We ran r2SCAN+rVV10 on Ca₃GeCl₈ (R3̄m) and found that its volume is 27 Å³/atom. We ran r2SCAN+rVV10 on RbTl₅Cl₆ (C2/m) and found that its volume is 33 Å³/atom. When CoAuSe₂ (P2₁/m) is calculated with r²SCAN, the volume is 20 Å³/atom. When Ba₂RhPt (R3m) is calculated with r2SCAN+rVV10, the volume is 36 Å³/atom. When Na3MnIn3O8 (R-3m) is calculated with r2SCAN+U, the volume is 13 Å³/atom. We ran r2SCAN+rVV10 on C₁₀H₈F₃NO (P1̄) and found that its volume is 9 Å³/atom. Experiment gives C10H8F3NO (P-1) a volume of 10.44 Å³/atom (273 K, diffraction). We ran r²SCAN on Sc₄RhPd₅ (C2/m) and found that its volume is 17 Å³/atom. We ran r2SCAN+rVV10 on RbGe₂SbCl₈ (P1̄) and found that its volume is 28 Å³/atom. When Ba₂AuSe (Pmmn) is calculated with r2SCAN+rVV10, the volume is 36 Å³/atom. When Zr6Rh5Cu (Immm) is calculated with r²SCAN, the volume is 18 Å³/atom. When Sr2Sb2Te (I4/mmm) is calculated with r2SCAN+rVV10, the volume is 33 Å³/atom. We ran r2SCAN+rVV10 on GdAlCl₆ (C2) and found that its volume is 26 Å³/atom. When ordered Cs₀.₂Rb₀.₈H (Immm) is calculated with r2SCAN+rVV10, the volume is 27 Å³/atom. We ran r²SCAN on Na₂CdAcF₈ (Pmmm) and found that its volume is 15 Å³/atom. When La₃Rh₃Zn (Cmcm) is calculated with r²SCAN, the volume is 22 Å³/atom. We ran r²SCAN on UFe₂Si₂ (I4/mmm) and found that its volume is 16 Å³/atom.